Within DFT-PBE, the (110) surface of zinc-blende SiGe (F-43m) (9.9 Å film, hydrogen-capped) is found to have a calculated smallest direct gap of 1.114 eV. The (11-20) surface of Sn3CGe2 (P3m1) (4.1 Å film) was studied in DFT (LDA), where its calculated smallest direct gap equals 0.600 eV. A freestanding sheet of orthorhombic ordered Sn$_{0.5}$Ge$_{0.5}$S (Pmc2$_1$, No. 26) (1L) was studied in HSE06@PBE, where its calculated smallest direct gap equals 2.454 eV. Within hybrid DFT (HSE06), the (110) cubic MgO surface (Fm$\bar{3}$m, No. 225) (22.3 Å thick) is found to have a calculated smallest direct gap of 3.551 eV. When bulk MgO (Fm-3m) is measured, the band gap is 7.8 eV. Within DFT-PBEsol, the (010) surface of YScInN3 (Imm2) (4.7 Å film) is found to have a calculated smallest direct gap of 1.660 eV. Within HSE06@PBE, the (110) zinc blende ZnO surface (6.5 Å thick) is found to have a calculated smallest direct gap of 2.949 eV. As measured, bulk ZnO (zinc blende, F-43m) has a band gap of 3.27 eV. Within HSE06+D3(BJ), tetragonal YSc$_3$InN$_5$ (I4mm, No. 107) is found to have a calculated smallest direct gap of 1.190 eV. the (010) monoclinic PdCdO$_3$ surface (Cc, No. 9) (21.3 Å thick) was studied in hybrid DFT (HSE06), where its calculated smallest direct gap equals 0.284 eV. Within RPBE, the (010) orthorhombic ZrP$_2$ surface (Pnma, No. 62) (5.2 Å thick) (remark: doubtful: the gap is so narrow that the bands may be crossed or inverted) is found to have a calculated smallest direct gap of 0.269 eV. Within HSE03, the (100) orthorhombic KC surface (Immm, No. 71) (9.3 Å thick) is found to have a calculated smallest direct gap of 3.695 eV. Within DFT-PBEsol, rhombohedral ordered PbS$_{0.5}$Se$_{0.5}$ (R$\bar{3}$m, No. 166) is found to have a calculated smallest direct gap of 0.354 eV. Experiment gives PbS0.5Se0.5 (alloy, Fm-3m) a band gap of 0.33 eV (300 K). the (110) orthorhombic ordered AlP$_{0.5}$As$_{0.5}$ surface (Pmn2$_1$, No. 31) (10.2 Å thick) was studied in HSE06@PBE, where its calculated smallest direct gap equals 2.572 eV. the (100) tetragonal AlVO$_4$ surface (I$\bar{4}$m2, No. 119) (3.7 Å thick) was studied in DFT (LDA), where its calculated smallest direct gap equals 2.832 eV. the (001) rock salt AgCl surface (Fm$\bar{3}$m, No. 225) (11.1 Å thick) was studied in DFT-PBEsol, where its calculated smallest direct gap equals 2.099 eV. When bulk AgCl (Fm-3m) is measured, the smallest direct gap is 5.15 eV. A freestanding sheet of monoclinic BiSbSeTe$_2$ (C2/m, No. 12) (1L) was studied in hybrid DFT (HSE06), where its calculated smallest direct gap equals 1.378 eV. Within hybrid DFT (HSE06), the (11$\bar{2}$0) rhombohedral PbCdSSe surface (R3m, No. 160) (4.2 Å thick) is found to have a calculated smallest direct gap of 2.509 eV. Within DFT-PBE, monoclinic ordered In$_{0.75}$Al$_{0.25}$P (Cm, No. 8) is found to have a calculated smallest direct gap of 0.937 eV. In the lab, In0.75Al0.25P (alloy, P63mc) shows a band gap of 2.05 eV (nanostructure, 300 K, cathodoluminescence). Within PBE+D3, In2SeS (P-3m1) is found to have a calculated smallest direct gap of 0.525 eV. Within r2SCAN+D3(BJ), a freestanding sheet of monoclinic MoSSe (Cm, No. 8) (3-layer-thick film) is found to have a calculated smallest direct gap of 1.505 eV. Within HSE06@PBE, Al2GaP2As (Imm2) is found to have a calculated smallest direct gap of 2.241 eV. A freestanding sheet of Janus SnSSe (2-layer-thick film) was studied in HSEsol, where its calculated smallest direct gap equals 1.867 eV. the (001) B1 NaBr surface (15.1 Å thick) was studied in HSE06@PBE, where its calculated smallest direct gap equals 5.259 eV. Measurements on bulk NaBr (NaCl structure, Fm-3m) find a band gap of 7.5 eV. Within r2SCAN+D4, the (11-20) surface of anti-CdCl2-type Cs2O (R-3m) (4.1 Å film) is found to have a calculated smallest direct gap of 1.045 eV. In the lab, bulk Cs2O (R-3m) shows a smallest direct gap of 2.2 eV (powder, 4.2 K, optical absorption). Within PBE0@PBE, a sheet of In3AlGa2S3Se3 (Cm) (1 layer) is found to have a calculated smallest direct gap of 2.902 eV. Within DFT-PBE, the (001) orthorhombic TiO$_2$ surface (Pnma, No. 62) (18.1 Å thick) is found to have a calculated smallest direct gap of 2.671 eV. As measured, bulk TiO2 (anatase, I41/amd) has a smallest direct gap of 3.5 eV. Within r2SCAN+D3(BJ), a freestanding sheet of orthorhombic AgNO$_2$ (Imm2, No. 44) (2-layer-thick film) is found to have a calculated smallest direct gap of 1.796 eV. WMoS2Se2 (Pm) was studied in r2SCAN+D3(BJ), where its calculated smallest direct gap equals 1.505 eV. Experiment gives WMoS2Se2 (alloy, P63/mmc) an optical gap of 1.74 eV (nanostructure, UV-Vis absorbance). the (10$\bar{1}$0) trigonal GeS$_2$ surface (P3$_2$21, No. 154) (11.5 Å thick) was studied in hybrid DFT (HSE06), where its calculated smallest direct gap equals 3.062 eV. the (001) orthorhombic ordered Na$_2$Zn$_{0.5}$Cd$_{0.5}$S$_2$ surface (I222, No. 23) (16.3 Å thick) was studied in HSE06@PBE, where its calculated smallest direct gap equals 3.119 eV. Within hybrid DFT (HSE06), the (100) surface of In2AlSb2As (Imm2) (4.4 Å film) is found to have a calculated smallest direct gap of 1.916 eV. the (11$\bar{2}$0) rhombohedral ordered In$_{0.5}$Ga$_{0.5}$Sb$_{0.5}$As$_{0.5}$ surface (R3m, No. 160) (6.5 Å thick) was studied in DFT-PBEsol, where its calculated smallest direct gap equals 0.474 eV. Within DFT (r2SCAN), monoclinic ordered In$_{0.8}$Al$_{0.2}$Sb (Cm, No. 8) is found to have a calculated smallest direct gap of 0.388 eV.